Calculated properties

According to HSE06+D3, L12 Al₃Sc has an effective isotropic shear modulus μ of 91.4 GPa, an isotropic Young's modulus of 211 GPa, a ν (polycrystalline) of 0.157, a stiffness matrix element C11 of 220 GPa, a stiffness matrix element C12 of 44.1 GPa and a stiffness matrix element C13 of 44.1 GPa. Experimentally, it has a shear modulus of 68 GPa (L1_2, 298 K), a Young's modulus of 166 GPa (295 K) and a Poisson's ratio of 0.22 (L1_2, 298 K).
At the r2SCAN level, alpha-NbO₂ shows a lattice parameter a of 13.721 Å and a lattice parameter c of 5.988 Å. When it is measured, a = 13.698, c = 5.976 Å (diffraction).
According to revPBE, orthorhombic SiS₂ (remark: it relaxed far from the starting structure) has a volume per atom of 48.1 A^3/atom. Experimentally, SiS2 (Ibam) has a volume of 24.96 Å³/atom (diffraction).
At the r2SCAN0 level, NdAlO3 in R-3c shows a volume per atom of 10.4 A^3/atom. Experiment gives it a volume of 10.69 Å³/atom (diffraction).
At the BEEF-vdW, under hydrostatic pressure level, bismuthinite (Bi₂S₃) in Pnma, #62 shows a bulk modulus K of 17 GPa. In the lab, Bi2S3 (Pnma) shows a bulk modulus of 36.6 GPa.
According to r2SCAN, hexagonal Pr₂O₃ has a formation enthalpy of -3.55 eV per atom. When Pr2O3 (P-3m1) is measured, the formation enthalpy is -1823.4 kJ/mol (hexagonal, 298 K).
According to r2SCAN+D3, h-MnYO₃ in P6₃cm, #185 has a formation enthalpy of -3.07 eV per atom.
According to PBE, NaCl-type SmS (4f electrons treated as valence) has a stiffness matrix element C44 of 29.8 GPa and a stiffness matrix element C66 of 29.8 GPa. In the lab, it shows a C44 of 25 GPa (cubic).